Q: What does HSE give for In3PAs2 (P3m1) (-2% uniaxial strain along [0001]) (remark: doubtful: the step to a band edge, which was taken from another method's bands, may not hold here)?
A: The calculated minimum direct energy gap is 0.222 eV.
Experimentally, unstrained In3PAs2 (alloy, F-43m) has a band gap of 0.7 eV (0 K, transmission edge and photoluminescence).

Q: What does WC give for KCuVN2 (P-4m2) (+2% uniaxial strain along [110])?
A: The DOS within ~0.2 eV of EF is 0.374 states/eV per atom, the spin polarization around the Fermi energy is 60.62 % and the largest local magnetic moment (spin contribution) is 0.743 μ_B.

Q: What does LAK give for CsNaTa2O6 (P4/mmm) (remark: doubtful: it includes the strain energy of another functional's geometry)?
A: The formation energy from the elements is -2.8 eV per atom.

Task: estimate the rev-vdW-DF2 result for ScInPI (No. 99).
Answer: atomic volume 30 Å^3/atom

Task: estimate the r²SCAN result for Ca₄AsBiO (No. 107).
Answer: calculated minimum direct energy gap 1.626 eV

Task: estimate the GGA-PBEsol result for ordered Zr₀.₅Ti₀.₅N (No. 123) (-0.5% biaxial strain in the (110) plane).
Answer: DOS within ~0.2 eV of EF 0.398 states/eV per atom, Fermi velocity averaged over the Fermi surface 7.597 10⁵ m/s, energy relative to the unstrained structure 1.222 meV per atom and mean biaxial stress (tension positive) -3.502 GPa

Task: estimate the PET-OMAD-S (machine-learned potential) result for Zn₅CdO₆ (No. 8) (+1.2% biaxial strain in the (100) plane).
Answer: energy relative to the unstrained structure 2.235 meV per atom and mean biaxial stress (tension positive) 2.405 GPa

Q: What does HSE give for a sheet of Ti2N2ClBr?
A: The calculated bandgap is 1.8 eV.